Formula; Symmetry; System; Functional; Remark; Result; lab value
ordered AgGaS0.5Se1.5; P3m1; -; PBE+D3(BJ); -; formation energy from the elements -0.08 eV atom⁻¹; -
WO3; Cmcm; +0.8% biaxial strain in the (010) plane; DFT (PBE); doubtful; harmonic average of the effective mass of holes over crystal directions 1.691 m₀; -
Ti; Fm-3m; -; SevenNet-l3i5 (machine-learned potential); -; volume 17.3 A^3/atom; Ti (P63/mmc): volume = 17.66 Å³/atom (diffraction)
rhombohedral NiF3; R-3c; -; SevenNet-l3i5 (machine-learned potential); -; volume 11.7 A^3/atom; -
Sc3BSn; Pm-3m; +2% uniaxial strain along [111], other dimensions held; DFT (PBEsol); -; theoretical energy band gap 0.00 eV; -
Hf2N; P4_2/mnm; +2% biaxial strain in the (001) plane, other dimensions held; DFT (PBE); -; density of states within about 0.2 eV of the Fermi energy 0.418 states/eV per atom; -
ordered In0.25Ga0.5Al0.25Se; P3m1; -2% biaxial strain in the (0001) plane; PET-MAD-S 1.6+D3(BJ) (machine-learned potential); -; volume 24.9 A^3/atom; -
ordered Mg0.5Zn0.5Ga2O4; F-43m; -2.4% biaxial strain in the (110) plane; DFT (PBE); doubtful; harmonic average of the effective mass of holes over crystal directions 2.165 m₀; -
Mn3NiN; P4/mmm; -1% uniaxial strain along [110]; DFT (PBEsol); -; net magnetic moment μ 0.91 μ_B/atom; -
YCo5; P6/mmm; +2.25% biaxial strain in the (0001) plane; PET-OMat-S (machine-learned potential); -; volume 14.1 A^3/atom; unstrained YCo5 (P6/mmm): volume = 14.06 Å³/atom (diffraction)
TaWO4; Pmmm; -; DFT (PBEsol); -; density of states within about 0.4 eV of the Fermi energy 0.383 states/eV per atom; -
SrPbTi2O6; P4/mmm; +2% biaxial strain in the (001) plane, other dimensions held; DFT (PBEsol); -; me* 0.61 m₀; -